Calculated properties

With optB86b-vdW+U, we obtain for trigonal CaMn2O8 [P-3m1] a volume of 14.4 Å³/atom. With PBEsol, we obtain for layered perovskite K2SrTa2O7 a volume of 14.3 Å³/atom. Experiment gives K2SrTa2O7 (I4/mmm) a volume of 14.42 Å³/atom (diffraction). With HSE06, we obtain for A15 Ta3Au [Pm-3n] ((001) plane strained biaxially by +0.5%) a density of states within about 0.2 eV of the Fermi level of 1.082 states/eV per atom, an energy relative to the unstrained cell of 1.207 meV/atom and a mean in-plane stress, positive in tension of 2.293 GPa. With r2SCAN+D3(BJ), we obtain for monoclinic K2AsBr5 [C2] (lattice parameters set to K2SbBr5 values) a mean electronic relative permittivity of 2.793 and a long-wavelength refractive index (mean over directions) of 1.671. Calculations on monoclinic ordered Ba0.5Ca0.5AgAs0.75P0.25 [Cm] with HISS+SOC yield a volume of 24.5 Å³/atom. Calculations on tetragonal RuCu8 [I4/mmm] with PBEsol yield a volume of 11.6 Å³/atom. With HSE06, we obtain for Ca4MgTe2S3 [Imm2] a highest zone-centre vibration of the computed cell of 312.6 cm⁻¹. With r²SCAN, we obtain for monoclinic Ba3Hf3Sb5P [Cm] a mean distance from P to its 3 nearest neighbours of 2.672 Å and a mean distance from Sb to its 3 nearest neighbours of 2.969 Å. With SevenNet-l3i5 (machine-learned potential), we obtain for rhombohedral ordered LuTe0.5S0.5 [R-3m] a bulk modulus of 77 GPa. With HSE06, we obtain for rhombohedral ordered Cd0.2Zn0.8Se0.4Te0.6 [R3m] (-1% [1-100] uniaxial strain) a computed band gap of 1.06 eV. Calculations on RuNi3Al4 [P4/mmm] with HSE06 yield a density of states within about 0.2 eV of the Fermi level of 0.232 states/eV per atom, a shear modulus (Hill average) of 109.0 GPa, a Young's modulus (Hill average) of 272.4 GPa, an elastic constant C11 of 289.6 GPa, an elastic constant C12 of 145.7 GPa and an elastic constant C13 of 103.4 GPa. Calculations on trigonal Ca2SF2 [P-3m1] (under +4.5% shear between [0001] and [1-100]) with PET-OMat-S (machine-learned potential) (remark: without LO-TO splitting) yield a top optical phonon of 321 cm-1. Calculations on orthorhombic GaAl2P3 [Imm2] ((001) plane strained biaxially by +3%) with GFN1-xTB (tight binding) yield an energy relative to the unstrained cell of 11.77 meV/atom and a mean in-plane stress, positive in tension of 2.787 GPa. Calculations on tetragonal HfPdCoSi2 [I-4m2] with r²SCAN yield a resistivity times mean free path, ρλ (along c) of 7.443 10⁻¹⁶ Ω m². Calculations on rhombohedral InSi2 [R-3m] with r²SCAN yield a density of states within about 0.2 eV of the Fermi level of 0.240 states/eV per atom, a mean Fermi velocity of 12.34 10⁵ m/s, a Drude plasma energy (mean over directions) of 6.977 eV, a Drude plasma energy (in the basal plane) of 5.743 eV, a Drude plasma energy (along c) of 8.948 eV and a resistivity times mean free path, ρλ (mean over directions) of 13.59 10⁻¹⁶ Ω m². Calculations on TaNiCu4 [F-43m] with HSE06 yield a density of states within about 0.4 eV of the Fermi level of 0.373 states/eV per atom.